Computed values

crystal & space group & case & measured & method & remark & result \\
\hline
In4BiSe3 & I4/mmm & - & - & HISS & - & density of states within about 0.2 eV of the Fermi level 0.307 states/eV per atom \\
Au3Cu3P2S8 & P1 & - & - & HSE & - & volume 20.3 Å³/atom \\
Co2 Cu3 Pd2 & Imm2 & uniaxially strained by -1% along [100] & - & EAM (force field) & - & volume 12.6 Å³/atom \\
Hf1 Re1 Se4 & Cmmm & - & - & r²SCAN & - & density of states within about 0.2 eV of the Fermi level 0.502 states/eV per atom; spin polarisation near the Fermi level -11.55 %; largest spin moment on one atom 1.491 μB \\
NiS2 & P-3m1 & - & NiS2 (vaesite, Pa-3): bulk modulus 109 GPa (isothermal, linear P-V fit to 4 GPa, static compression) & BEEF-vdW & - & bulk modulus 44 GPa \\
F2 H4 K3 Tl3 & C2 & lattice parameters set to Cs$_{3}$K$_{3}$H$_{4}$F$_{2}$ values & - & BEEF-vdW & - & calculated band gap 0.76 eV \\
Pd2 Te1 & P6$_{3}$/mmc & - & - & r²SCAN & - & volume 19.5 Å³/atom \\
InS (indium monosulfide) & P4$_{1}$2$_{1}$2 & - & - & GGA-PBEsol & - & onset of strong absorption (10 per μm) 2.191 eV; reflectance at 589 nm 31.13 %; refractive index at 589 nm 3.502; extinction coefficient at 589 nm 0.271; refractive index at 193 nm 1.301; extinction coefficient at 193 nm 1.609 \\
Sr$_{2}$Ta$_{2}$O$_{7}$ (strontium pyrotantalate) & Cmc2$_{1}$ & - & Sr2Ta2O7 (Cmcm): band gap 4.5 eV & HSE & - & calculated band gap 4.40 eV \\
Nb1 Ta1 W2 & Fm$\bar{3}$m & - & - & vdW-DF2 & - & lowest optical phonon at the zone centre (negative if imaginary) 142.5 cm⁻¹ \\
C2 Si7 Sn1 & Cm & - & - & GGA-PBEsol & - & volume 16.9 Å³/atom \\
Au2 In4 Pb1 & I4mm & - & - & OFR2 & - & density of states within about 0.2 eV of the Fermi level 0.461 states/eV per atom \\
PdIn4 & I41/a & - & - & PET-OMat-S (machine-learned potential) & - & bulk modulus 45 GPa \\
coesite (SiO2) & C2/c & +2% biaxial strain in the (100) plane & unstrained SiO2 (P42/mnm): optical gap 8.75 eV (single crystal, 290 K, optical absorption threshold) & DD-RSH-CAM & - & calculated smallest direct gap 10.33 eV; median energy of the optical transitions 18.53 eV \\
Ba2IrO4 & I4/mmm & +1% biaxial strain in the (001) plane & Ba2IrO4 (I4/mmm): band gap 0.11 eV (film, 295 K, optical absorption edge) & HSE & - & calculated band gap 0.00 eV \\
Co2 Ge1 Re1 & Fm$\bar{3}$m & - & - & r²SCAN & - & formation energy 0.22 eV/atom \\
Pb2ZnOsO6 & I4/m & - & - & HSE & - & magnetic moment 0.20 μB/atom \\
Nb2 Si6 Ta1 & C222 & - & - & HSE & - & density of states within about 0.4 eV of the Fermi level 0.254 states/eV per atom \\
Cd3 Hg1 S3 Te1 & R3m & - & - & Stillinger-Weber (force field) & - & volume 26.8 Å³/atom \\
InGa6As7 & R3m & - & - & GFN1-xTB (tight binding) & - & volume 24.2 Å³/atom \\
F6 Li1 Ni1 Rb2 & Fm$\bar{3}$m & - & - & r²SCAN & - & formation energy -2.69 eV/atom \\
Au1 Pd2 Sn1 & P4/mmm & - & - & optB88-vdW & - & formation energy -0.34 eV/atom \\
Cd3 Hg1 Se8 Zn4 & R3m & - & - & r²SCAN & - & volume 25.8 Å³/atom \\
Al2 Li3 Pd1 Zr2 & P3m1 & - & - & r2SCAN+rVV10 & - & density of states within about 0.2 eV of the Fermi level 0.570 states/eV per atom \\
Hf2 S4 Se6 Sn3 & P3m1 & - & - & HSE06+D3(BJ) & - & calculated band gap 1.14 eV \\
Al1 K3 P2 & C2/c & - & - & r²SCAN & - & density 1.530 g/cm³; mean distance to the nearest neighbour 2.731 Å; lattice constant a 14.20 Å; lattice constant b 8.378 Å; lattice constant c 7.813 Å; β of the conventional cell 105.5 ° \\
C$_{5}$H$_{13}$Cl$_{3}$N$_{2}$Mn & P2$_{1}$ & - & - & DFT-LDA & - & magnetic moment 0.21 μB/atom \\
Cd2 Mg2 S3 Te1 & R3m & - & - & r²SCAN & without LO-TO splitting & highest zone-center phonon 379 cm-1 \\
YFeGa & P4/nmm & -2% biaxial strain in the (110) plane & - & rMS-RPBEl & - & volume 18.5 Å³/atom \\
Fe3 Pd5 Pt2 & P4/mmm & - & - & WC & - & magnetic moment 1.10 μB/atom \\
SrTiO3 & I4/m & -2% biaxial strain in the (001) plane & SrTiO3 (Pm-3m): electron mass 1.5 mₑ (a cyclotron mass, at a low temperature, by quantum oscillations, on electron-doped single crystals) & GGA-PBEsol & - & electron effective mass 1.81 m_e \\
ZnPbSSe & R3m & - & - & PET-OMAD-S (machine-learned potential) & without LO-TO splitting & highest zone-center phonon 214 cm-1 \\